Calculated properties

| Crystal | Space group | Case | Functional | Remark | Result | expt. |
|---|---|---|---|---|---|---|
| MoSn$_3$S$_8$ | R$\bar{3}$m | - | rev-vdW-DF2 | doubtful: differences from other cells or methods may come from unequal k-meshes, smearings or other settings | density of states within about 0.4 eV of the Fermi level 0.417 states/eV per atom; spin polarisation near the Fermi level 26.35 %; largest spin moment on one atom 1.048 μB | - |
| Ge$_7$Si | P3m1 | biaxial ε$_∥$ = -0.5%, (0001) plane | DFT-PBE | - | strain normal to the (0001) plane 0.167 % | - |
| InGaP$_2$ | P3m1 | - | DFT-PBE | - | hole mass (harmonic mean over directions) 0.163 m_e | - |
| Mg4ZnO5 | R-3m | - | DFT-r2SCAN | - | calculated band gap 3.96 eV | - |
| Cd$_3$Be$_3$S$_5$Se | P3m1 | - | DFT-PBEsol | - | calculated band gap 1.61 eV | - |
| WPt | Pmma | - | WC | - | density of states within about 0.2 eV of the Fermi level 0.656 states/eV per atom; mean Fermi velocity 3.964 10⁵ m/s | - |
| Ni$_2$GeSi | P2$_1$/m | biaxial ε$_∥$ = +1.6%, (100) plane | DFT-PBEsol | - | lattice constant a 5.108 Å; lattice constant b 3.468 Å; lattice constant c 5.730 Å; density 7.137 g/cm³; mean distance to the nearest neighbour 2.298 Å; shortest distance from Ge to its first shell of neighbours 2.339 Å | - |
| V$_2$SeTe$_3$ | P3m1 | - | PW91 | - | calculated band gap 0.00 eV | - |
| HfCrCN | R3m | same cell size and shape as HfWCN | rev-vdW-DF2 | - | density of states within about 0.2 eV of the Fermi level 0.470 states/eV per atom; mean Fermi velocity 2.861 10⁵ m/s; spin polarisation near the Fermi level 57.22 %; largest spin moment on one atom 2.515 μB | - |
| Ga$_2$ScAlO$_6$ | P1 | - | DFT-PBEsol | doubtful | hole mass (harmonic mean over directions) 3.290 m_e | - |
| Ba$_2$YbSbO$_6$ | Fm$\bar{3}$m | - | DFT-PBE | - | density 7.334 g/cm³; mean distance to the nearest neighbour 2.232 Å; lattice constant a 8.447 Å; mean distance from the Yb site to its 6 nearest neighbours 2.203 Å | a = 8.368 Å (diffraction) |
| Y10FeIn3 | P63/mmc | - | DFT-PBE | - | energy of formation -0.29 eV/atom | - |